Simulation summary

With r²SCAN, we obtain for SiO2 (space group C2, No. 5) a lowest optical phonon at the zone centre (negative if imaginary) of 49.06 cm⁻¹, a mean electronic relative permittivity of 1.976 and a long-wavelength refractive index (mean over directions) of 1.406. In experiments on SiO2 (amorphous), the electronic permittivity is 2.15 (high-frequency dielectric constant). In experiments on SiO2 (quartz, P3121), the refractive index is 1.553 (at 589.3 nm, 293 K). Calculations on RbTlIn2Cl4 (space group P2/m, No. 10) (biaxially strained by +3.6% in the (010) plane) with PET-OMAD-S (machine-learned potential) yield a volume of 33.1 Å³ per atom. With GGA-PBEsol, we obtain for MgAl2TiO6 (space group R-3, No. 148) a long-wavelength refractive index (mean over directions) of 1.970 and a birefringence (extraordinary less ordinary index) of -0.309. Calculations on V3Si5Ge (space group C2, No. 5) with DFT-LDA yield a density of states within about 0.4 eV of the Fermi level of 0.476 states/eV per atom. With r²SCAN, we obtain for Lu3SeP2 (space group Immm, No. 71) a volume of 21.3 Å³ per atom. Calculations on ScGa3O6 (space group P-6m2) with GGA-PBEsol yield an energy of formation of -2.21 eV per atom. With PBEsol+SOC, we obtain for VCo3Al2 (space group P4/mmm, No. 123) (-1.2% uniaxial strain parallel to [001]) a density of states within about 0.2 eV of the Fermi level of 0.781 states/eV per atom, a largest spin moment on one atom of 0.658 μB and a largest orbital moment on one atom, in size of 0.019 μB. With optPBE-vdW, we obtain for V4SnTe8 (space group F-43m, No. 216) a density of states within about 0.4 eV of the Fermi level of 0.668 states/eV per atom, a spin polarisation near the Fermi level of -16.98 % and a largest spin moment on one atom of 1.151 μB. With GGA-PBEsol, we obtain for CaHgF4 (space group P4/nmm, No. 129) (superlattice with a 2 + 2 repeat) a static permittivity of 9.3. With r²SCAN, we obtain for GaAl2N3 (space group Immm, No. 71) (2 GPa) a longest distance from Al to its first shell of neighbours of 2.049 Å and a change in volume of -0.734 %. With AM05, we obtain for FeAl (space group Pm-3m) a density of states within about 0.2 eV of the Fermi level of 1.112 states/eV per atom, a mean Fermi velocity of 3.128 10⁵ m/s, a spin polarisation near the Fermi level of -72.29 % and a largest spin moment on one atom of 0.719 μB. In the lab, it shows an ordered moment of 0 μB (for Fe). With r2SCAN+D4, we obtain for BeCu2SiS4 (space group I-42m, No. 121) a static permittivity of 8.6.